cubic Laves phase NbCr<sub>2</sub>
functional: PET-OMat-S (machine-learned potential)
volume: 14.0 Å³ per atom
experiment: volume = 14.13 Å³/atom (diffraction)

NaAlVO<sub>4</sub> (I-4)
functional: TM
formation energy: -2.42 eV per atom

InGa<sub>2</sub>Al<sub>3</sub>Se<sub>3</sub>S<sub>3</sub> (P31m)
functional: r²SCAN+D3(BJ)
hole mass (harmonic mean over directions): 0.509 m_e
highest zone-centre vibration of the computed cell: 422.2 cm⁻¹
energy of mixing from GaAlSeS and InAlSeS in the P3m1 structure: 2.014 meV/atom

IrAsTe (Pmn2<sub>1</sub>)
functional: r2SCAN meta-GGA
shear modulus (Hill average): 88.21 GPa
Young's modulus (Hill average): 219.9 GPa
Poisson's ratio (Hill average): 0.247
longitudinal speed of sound in a polycrystal: 4.982 km/s
transverse speed of sound in a polycrystal: 2.889 km/s

LiNbS3 (R3c)
functional: BLYP
remark: doubtful: it includes the strain energy of another functional's geometry
formation energy: -0.98 eV per atom

Ti<sub>2</sub>PtPdGa<sub>2</sub> (P-6m2), at a pressure of 16 GPa
functional: r²SCAN-L
volume: 14.0 Å³ per atom

MgCeCo<sub>2</sub>P<sub>2</sub> (P-3m1)
functional: DFT (PBEsol)
density of states within about 0.2 eV of the Fermi level: 1.270 states/eV per atom
shear modulus (Hill average): 80.48 GPa
Young's modulus (Hill average): 202.7 GPa
elastic constant C11: 257.9 GPa
elastic constant C12: 95.24 GPa
elastic constant C13: 81.13 GPa

CaMo<sub>2</sub>O<sub>4</sub> (I4<sub>1</sub>/amd), [100] axis strained uniaxially by +3.6%
functional: DFT (PBEsol)
remark: without LO-TO splitting
highest zone-center phonon frequency: 588 cm⁻¹

L12 TiCo<sub>3</sub> (Pm-3m), (110) biaxial strain, ε = -2.4%
functional: PET-OMat-S (machine-learned potential)
remark: without LO-TO splitting
highest zone-center phonon frequency: 316 cm⁻¹

SrCa<sub>2</sub>NSb (P4/mmm)
functional: GLLB-SC
hole mass (harmonic mean over directions): 0.264 m_e

NiIn<sub>2</sub> (Fm-3m), (001) biaxial strain, ε = +2%
functional: WC
volume: 19.8 Å³ per atom

BaSrIrNiO<sub>6</sub> (F-43m)
functional: rMGGAC
largest spin moment on one atom: 1.809 μB

Nb<sub>8</sub>AsP<sub>7</sub> (Cmm2), (010) biaxial strain, ε = -0.8%
functional: MACE-MPA-0 (machine-learned potential)
lowest optical phonon at the zone centre (negative if imaginary): 85.48 cm⁻¹

Sc4Zn3Ga (R-3m)
functional: optPBE-vdW
formation energy: -0.46 eV per atom

W<sub>3</sub>Mo<sub>5</sub> (P4mm)
functional: PET-MAD-S 1.6 (machine-learned potential)
lowest optical phonon at the zone centre (negative if imaginary): 66.89 cm⁻¹

Cs2Na2OIBr (I4mm)
functional: MACE-MPA-0 (machine-learned potential)
bulk modulus: 15 GPa

alpha-Mg<sub>3</sub>Sb<sub>2</sub>, [0001] axis strained uniaxially by +1.5%
functional: DFT-LDA
volume: 25.6 Å³ per atom
experiment: unstrained Mg3Sb2 (P-3m1): volume = 26.18 Å³/atom (diffraction)

Cu<sub>2</sub>GeSSe<sub>2</sub> (Cmc2<sub>1</sub>)
functional: evGW0@r²SCAN
calculated smallest direct gap: 0.546 eV

pyrophyllite dehydroxylate (Al<sub>2</sub>Si<sub>4</sub>O<sub>11</sub>)
functional: HSE06+D3(BJ)
formation energy: -2.97 eV per atom

zinc-blende BeO
functional: r2SCAN meta-GGA
mean lattice thermal conductivity at 300 K: 415.9 W/(m K)
mean lattice thermal conductivity at 300 K with a single isotope of each element: 427.5 W/(m K)
experiment: BeO (wurtzite, P63mc): thermal conductivity = 260 W/(m K)

Au<sub>3</sub>CuAg<sub>2</sub> (C2/m)
functional: r2SCAN meta-GGA
longitudinal speed of sound in a polycrystal: 3.419 km/s
transverse speed of sound in a polycrystal: 1.343 km/s
elastic Debye temperature: 178.0 K

Pt<sub>2</sub>RhZn (Pmm2)
functional: LDA (VWN)
density of states within about 0.2 eV of the Fermi level: 1.282 states/eV per atom
mean Fermi velocity: 2.474 10⁵ m/s

Cd<sub>2</sub>MgZnS<sub>2</sub>Se<sub>2</sub> (Pm)
functional: r2SCAN meta-GGA
formation energy: -1.01 eV per atom

TiNbC<sub>2</sub> (R3m)
functional: r2SCAN meta-GGA
formation energy: -0.67 eV per atom

MgBeZnTe3 (P3m1)
functional: PET-MAD-S 1.6 (machine-learned potential)
volume: 28.1 Å³ per atom

LaSH (P-6m2)
functional: RPA@r²SCAN
formation energy: -1.78 eV per atom

Pt<sub>3</sub>Si<sub>2</sub> (Cmcm)
functional: DFT (PBEsol)
volume: 14.8 Å³ per atom

Sc₄SSeTe₄ (Pm, No. 6)
functional: LAK
remark: doubtful
mean electron effective mass: 0.60 electron masses

ScZn<sub>2</sub>NiB (P4/mmm)
functional: DFT (PBEsol)
volume: 13.2 Å³ per atom

stannite-type Cu<sub>2</sub>CdSnTe<sub>4</sub>
functional: r2SCAN meta-GGA
formation energy: -0.28 eV per atom

Zr<sub>4</sub>InO<sub>2</sub>Se (P-6m2)
functional: SevenNet-0 (machine-learned potential)
bulk modulus: 186 GPa

Al<sub>4</sub>N<sub>3</sub>P (Pm)
functional: r²SCAN0
calculated band gap: 2.46 eV